Task: estimate the r²SCAN result for tetragonal CoRhNiAl3 (#99) (on the lattice of IrRhNiAl3).
Answer: magnetic moment 0.1 μB/atom

Task: estimate the PBE result for orthorhombic LuVO3 (#74).
Answer: magnetic moment 0.4 μB/atom

Q: What does PBEsol give for NdAuPb (P-3m1)?
A: The V/N is 27 Å³ per atom.

Q: What does r²SCAN give for WSe3 (P4/nmm)?
A: The V/N is 35 Å³ per atom.

Q: What does vdW-DF-C09 give for wurtzite GaP (P63mc) (+2.4% uniaxial strain along [11-20])?
A: The calculated lowest direct bandgap is 1.027 eV.
When GaP (wurtzite, P63mc) is measured, the band gap is 2.13 eV (nanostructure, 4 K).

Q: What does PBE give for orthorhombic Hf4ZrC2N3 (#44) (+1% biaxial strain in the (001) plane, other dimensions held)?
A: The density of electronic states g(E) within roughly 0.2 eV on either side of the Fermi level is 0.273 states/eV per atom, the E_strained − E_unstrained is 4.346 meV/atom and the mean in-plane stress σ_∥ (positive = tensile) is 5.978 GPa.

Task: estimate the GW (G0W0@PBE) result for rhombohedral ordered Sc0.5In0.5N (#166) (-2% biaxial strain in the (0001) plane).
Answer: calculated lowest direct bandgap 3.164 eV

Q: What does LDA give for orthorhombic Co2PtSi6 (#71)?
A: The calculated band-gap energy is 0.0 eV.

Task: estimate the GW (G0W0@PBE) result for orthorhombic sodium niobate (#38).
Answer: calculated lowest direct bandgap 4.526 eV
When NaNbO3 (Pbcm) is measured, the smallest direct gap is 4.45 eV (295 K, spectroscopic ellipsometry).

Task: estimate the SCAN result for hexagonal aluminum nitride (#194) (started as NiAs type).
Answer: calculated lowest direct bandgap 5.987 eV
Experimentally, AlN (F-43m) has a smallest direct gap of 5.93 eV (film, spectroscopic ellipsometry).

Q: What does LDA give for rhombohedral ordered In0.4Al0.6N (#160) (+2% biaxial strain in the (0001) plane, other dimensions held)?
A: The calculated lowest direct bandgap is 1.045 eV.

Task: estimate the PBE result for TaNbN2 (P-62m).
Answer: a 5.119 angstrom, unit cell dimension c 5.783 angstrom, ρ_calc 11.46 g/cm3, mean nearest-neighbor separation 2.236 angstrom, distance from nitrogen to the closest atom in its first coordination shell 2.235 angstrom and longest N bond length in the first coordination shell 2.238 angstrom

Task: estimate the PBE result for Cr4CN3 (Cmmm) (remark: doubtful: it includes the strain energy of another functional's geometry).
Answer: ΔH_f -0.2 eV/atom

Task: estimate the MACE-MPA-0 (machine-learned potential) result for α-nickel(II) sulfide (+1% biaxial strain in the (0001) plane).
Answer: V/N 14 Å³ per atom
Experimentally, unstrained NiS (P63/mmc) has a volume of 13.71 Å³/atom (300 K, diffraction).

Task: estimate the PBE result for hexagonal ReFeAs (#189) (at 2.5 GPa).
Answer: magnetic moment 0.1 μB/atom

Q: What does PBEsol give for monoclinic Ag9In2Sb (#10)?
A: The ρ_calc is 10.14 g/cm3, the mean nearest-neighbor separation is 2.916 angstrom, the a is 5.899 angstrom, the lattice constant b is 4.144 angstrom, the unit cell dimension c is 9.315 angstrom and the β angle of the conventional unit cell is 108.1 degrees.

Task: estimate the PBE result for InAlN2 (P3m1) (on the lattice of GaAlN2).
Answer: electron band mass 0.22 m_e

Task: estimate the rev-vdW-DF2 result for monoclinic NbSnS2Se2 (#8).
Answer: density of electronic states g(E) within roughly 0.2 eV on either side of the Fermi level 0.454 states/eV per atom

Task: estimate the PET-OMat-S (machine-learned potential) result for α-zirconium (#194) (-1% uniaxial strain along [11-20]).
Answer: V/N 23 Å³ per atom
When unstrained Zr (P63/mmc) is measured, the volume is 23.28 Å³/atom (diffraction).

Q: What does r²SCAN give for Pb4SnSe5 (R-3m) (remark: doubtful: it includes the strain energy of another functional's geometry)?
A: The ΔH_f is -0.6 eV/atom.

Q: What does r²SCAN give for TiW3 (C2/m) (+2% uniaxial strain along [010])?
A: The longest W bond length in the first coordination shell is 3.185 angstrom and the mean transverse strain ε_trans is -0.657 %.

Task: estimate the r²SCAN result for PdCrAsO4 (C2/c).
Answer: magnetic moment 0.0 μB/atom

Task: estimate the PBEsol result for monoclinic CoPt2RuSi4 (#6) (at 1.5 GPa).
Answer: calculated band-gap energy 0.0 eV

Task: estimate the vdW-DF result for monoclinic ordered AlP0.5As0.5 (#8).
Answer: orientationally averaged effective hole mass (harmonic average) 0.313 m_e